According to RPBE, an eta′-Sn5Cu6(1 1 -1) slab has a workfunction of 4.13 eV. At the DFT (r2SCAN) level, ZnSrAsF (space group No. 129) shows a magnetic moment of 0.00 μB per atom. According to r2SCAN+rVV10, MgP4 (space group P21/c) has a magnetic moment of 0.00 μB per atom. According to hybrid DFT (HSE06), Ta4Sr5O15 (space group No. 164) has a theoretical E_gap of 4.48 eV. Measurements on it find a band gap of 4.51 eV (powder, optical absorption).